[r²SCAN] Mn3Fe (Immm): magnetic moment = 0.00 μB per atom
[r2SCAN+U] Cu12Mo3O16(SO4)5 (Pm) (remark: not an altermagnet): transport spin polarization for the optimal current direction = 0.00 %, max. AM spin splitting = 0.00 eV, average altermagnetic spin splitting = 0.000 eV
[r²SCAN] Cu3GaO3 (P-1): formation energy = -1.02 eV per atom
[r²SCAN] Sr3HfO5 (P4/mmm): V/N = 16.2 Å3/atom
[diffusion Monte Carlo on cohesion (with LDA's fixed nodes)] Sr8ON4 (F-43m): DMC cohesive energy = 3.61 eV per atom
[r²SCAN] FeNiSi4 (P4/mmm): magnetic moment = 0.00 μB per atom
[r2SCAN+rVV10] beta-TlB3O5: V/N = 11.8 Å3/atom; vs expt.: volume 12.18 Å³/atom (diffraction)
[r2SCAN+rVV10] Rh2ZrS5 (P-1): formation energy = -0.93 eV per atom
[r2SCAN+U+rVV10] TaVI6 (P42/m): V/N = 37.1 Å3/atom
[r2SCAN+D4] VSe2 (Pa-3): magnetic moment = 1.00 μB per atom
[r2SCAN+rVV10] InSbSe3 (R3m), no spin: V/N = 28.6 Å3/atom
[r2SCAN+U+rVV10] CoWO3(CO3) (P21/c): formation energy = -1.76 eV per atom
[LDA] PdIn (Pm-3m): density = 11.06 g cm⁻³, decomposition energy (negative if stable) = 14 meV/atom, total DOS at the Fermi energy = 0.34 per eV per atom
[r2SCAN+rVV10] Pt4CuSb3 (C2/m): density = 13.37 g cm⁻³, decomposition energy (negative if stable) = 35 meV/atom, E_coh = 4.96 eV per atom, total DOS at the Fermi energy = 0.43 per eV per atom
[r²SCAN] half-Heusler ScPdBi(331) surface (F-43m) (remark: may be polar): γ_surf = 1.27 J/m^2
[r²SCAN] Cr2Ga3Si (Cmce): magnetic moment = 0.07 μB per atom
[r2SCAN+rVV10] HfCr6Te (P4/mmm): largest atomic magnetic moment = 2.84 Bohr magnetons, Js = 0.57 T, abs(P(EF)) = 2 %
[r2SCAN+rVV10] Ge3Se4 (P-3m1): density = 5.45 g cm⁻³, decomposition energy (negative if stable) = 81 meV/atom, E_coh = 3.47 eV per atom, total DOS at the Fermi energy = 0.41 per eV per atom
[r2SCAN+U] CoAlO3 (R32): elastic shear modulus = 169 GPa, Young's modulus = 418 GPa
[rev-vdW-DF2] AgPS4 (P-1): density = 2.91 g cm⁻³, decomposition energy (negative if stable) = 72 meV/atom
[r2SCAN+U] SnV7(BO3)8 (R-3): elastic shear modulus = 93 GPa, Young's modulus = 241 GPa
[r²SCAN] Co3Ni4 (I4/mmm): elastic shear modulus = 96 GPa, Young's modulus = 251 GPa
[r2SCAN+rVV10] RuWO5 (Cc): largest atomic magnetic moment = 0.97 Bohr magnetons, Js = 0.00 T
[r²SCAN] Na2FeAlMo2O10 (P-6m2): magnetic moment = 0.00 μB per atom